DFT results

formula, symmetry, system, measured, method, result
rock-salt SnSe, Fm-3m, started as Pmmn, SnSe (Pnma): bulk modulus 31 GPa (isothermal), rev-vdW-DF2, bulk modulus K 51 GPa
orthorhombic Bi2SbTi, "Cmc2_1, #36", -, -, r2SCAN, cell volume per atom 25.4 A^3/atom
Co3CuAl4, P2/m, -, -, r2SCAN, cell volume per atom 11.8 A^3/atom
triclinic C3H5N9, "P-1, #2", "(001) biaxial strain, ε = -1%", -, HSE06+D3, unit-cell edge length a 4.839 Å; lattice parameter b 5.821 Å; c 12.23 Å; theoretical density 1.677 g/cm3; average nearest-neighbor distance 1.186 Å; shortest N–neighbor distance in the first coordination shell 1.018 Å
trigonal Nb3PtS6Se2, "P3m1, #156", -, -, rev-vdW-DF2, ΔEf -0.92 eV atom⁻¹
trigonal ordered GaSe0.625S0.375, "P3m1, #156", -, -, r2SCAN+D3(BJ), cell volume per atom 23.4 A^3/atom
Pb3Nb2O8, R-3m, on the lattice of Ba3Nb2O8, -, HSE06, average nearest-neighbor distance 1.972 Å; average Pb-site bond length (first coordination sphere) 2.601 Å
hematite (ferric oxide), -, -, "ordered moment 4.9 μB (hematite, for Fe, bulk)", TPSS, DOS within ~0.2 eV of EF 1.038 states/eV per atom; spin polarization near EF 5.31 %; largest on-site spin moment 3.653 Bohr magnetons